| Formula | Symmetry | Case | Functional | Remark | Result | measured |
|---|---|---|---|---|---|---|
| skutterudite RhSb3 | - | - | optB86b-vdW | - | theoretical band gap 0.0 eV | - |
| BiSbTe3 | - | sheet | DFT-LDA | - | electron affinity 4.6 eV | - |
| GeSiO4 | P321, No. 150 | (0001) in-plane biaxial strain of -2.4% | rigid-ion Morse (force field) | - | volume 17 Å³/atom | - |
| TiO2(B) | C2/m | +1.6% biaxial strain in the (001) plane | DFT (PBEsol) | - | theoretical smallest direct gap 2.892 eV | unstrained TiO2 (anatase, I41/amd): smallest direct gap 3.5 eV |
| TlGaPAs | Pmm2, No. 25 | (001) in-plane biaxial strain of -1.5% | MACE-MPA-0 (machine-learned potential) | without LO-TO splitting | top optical phonon 293 cm-1 | - |
| CdMg2ZnS3Se | Cm | - | DFT (PBEsol) | - | hole mass (harmonic mean over directions) 0.480 m_e | - |
| TaNb5N6 | P-6m2, No. 187 | - | SevenNet-0 (machine-learned potential) | - | lowest optical phonon at the zone centre (negative if imaginary) 63.81 cm⁻¹ | - |
| TaNbC2 | P4/mmm | on the lattice of TaNbN2 | DFT (PBEsol) | - | density of states within about 0.2 eV of the Fermi level 0.312 states/eV per atom | - |
| Cu2InScO4 | P-31m, No. 162 | - | PBE+U | - | hole mass (harmonic mean over directions) 1.938 m_e | - |
| In4C2Ge | R3m, No. 160 | under 4 GPa | rev-vdW-DF2 | - | volume 19 Å³/atom | - |
| InGaSb2 | P3m1 | - | DFT (PBEsol) | - | volume 31 Å³/atom | - |
| Hf6ReGa2 | P-62m, No. 189 | - | PET-OMat-S (machine-learned potential) | - | elastic constant C44 69.39 GPa; Poisson's ratio (Hill average) 0.345; longitudinal speed of sound in a polycrystal 3.606 km/s; transverse speed of sound in a polycrystal 1.754 km/s; elastic Debye temperature 215.9 K | - |
| NbP | I41md, No. 109 | - | DFT (PBEsol) | without LO-TO splitting | top optical phonon 390 cm-1 | highest zone-centre phonon 391 cm⁻¹ (single crystal, Raman at room temperature) |
| Pt4Pd2GeSi2 | Immm, No. 71 | ε_[010] = -1.5%, uniaxial | DFT (PBEsol) | - | density of states within about 0.2 eV of the Fermi level 0.274 states/eV per atom; energy relative to the unstrained cell 1.342 meV/atom; uniaxial stress, positive in tension -1.791 GPa | - |
| chalcopyrite CuInTe2 | - | (100) in-plane biaxial strain of -0.75% | DFT (PBEsol) | - | lattice constant c 12.30 Å; density 6.115 g/cm³; mean distance to the nearest neighbour 2.615 Å; shortest distance from In to its first shell of neighbours 2.812 Å; longest distance from In to its first shell of neighbours 2.812 Å; strain normal to the (100) plane 0.920 % | unstrained CuInTe2 (chalcopyrite, I-42d): a = 6.179, c = 12.365 Å (298 K), density 6.1 g/cm³ |
| SrMgH4 | Cmc21, No. 36 | - | PW91 | - | theoretical smallest direct gap 3.314 eV | - |
| BaSrHf2O6 | P4/mmm, No. 123 | lattice fixed to that of BaSrTi2O6 | DFT (PBEsol) | - | mean distance to the nearest neighbour 2.125 Å; mean distance from the Hf site to its 6 nearest neighbours 1.971 Å | - |
| Cd2SSe | P3m1 | +0.75% biaxial strain in the (0001) plane | SevenNet-l3i5 (machine-learned potential) | - | volume 28 Å³/atom | - |
| Sr2ZrRuO6 | I4/m, No. 87 | - | DFT (PBE) | - | theoretical band gap 0.0 eV | - |
| Li2Cr3SO8 | R-3m | - | DFT (PBEsol) | - | density 3.992 g/cm³; mean distance to the nearest neighbour 1.880 Å; lattice constant a 5.820 Å; lattice constant c 14.03 Å; mean distance from the S site to its 6 nearest neighbours 1.858 Å | - |
| Li2PtGa | F-43m | -3% biaxial strain in the (110) plane | DFT (PBEsol) | - | volume 13 Å³/atom | unstrained Li2PtGa (F-43m): volume 13.97 Å³/atom (diffraction) |
| Sn2CSi5 | Cmm2, No. 35 | - | TASK | - | theoretical band gap 0.0 eV | - |
| LaCo2P2 | I4/mmm, No. 139 | lattice fixed to that of LaCo2B2 | WC | - | density of states within about 0.2 eV of the Fermi level 0.860 states/eV per atom; largest spin moment on one atom 0.000 μB | unstrained LaCo2P2 (tetragonal ThCr2Si2-type, I4/mmm): ordered moment 0.44 μB (for Co, neutron powder diffraction) |
| AlTaO4 | Cmc21, No. 36 | - | DFT (PBEsol) | - | volume 12 Å³/atom | AlTaO4 (C2/m): volume 11.73 Å³/atom (diffraction) |
| Cu2SnF6 | P-31m, No. 162 | - | DFT (PBE) | without LO-TO splitting | top optical phonon 363 cm-1 | - |
| TaCu | Pm-3m, No. 221 | P4/mmm starting geometry | MS2 | doubtful: it includes the strain energy of another functional's geometry | energy relative to the CuPt type structure -113.3 meV/atom | - |
| K2PtSeS | Pmmm, No. 47 | -2.4% biaxial strain in (001), no Poisson relaxation | DFT-LDA | - | energy relative to the unstrained cell 11.88 meV/atom; mean in-plane stress, positive in tension -3.417 GPa | - |
| Pb3Se2Te | C2/c, No. 15 | - | MACE-MPA-0 (machine-learned potential) | - | volume 32 Å³/atom | - |
| TiW2CN2 | Amm2, No. 38 | - | r2SCAN meta-GGA | - | volume 10 Å³/atom | - |
| L12 Pd3Fe | Pm-3m, No. 221 | (001) in-plane biaxial strain of +1.2% | MEAM (force field) | - | volume 14 Å³/atom | - |
| GeSi2N4 | R3m, No. 160 | ε_[1-100] = +1.2%, uniaxial | CHGNet 0.3.0 (machine-learned potential) | - | energy relative to the unstrained cell 1.395 meV/atom; uniaxial stress, positive in tension 4.018 GPa | - |
| ScPd4AuZn2 | R-3m, No. 166 | - | SevenNet-l3i5 (machine-learned potential) | - | lowest optical phonon at the zone centre (negative if imaginary) 30.23 cm⁻¹ | - |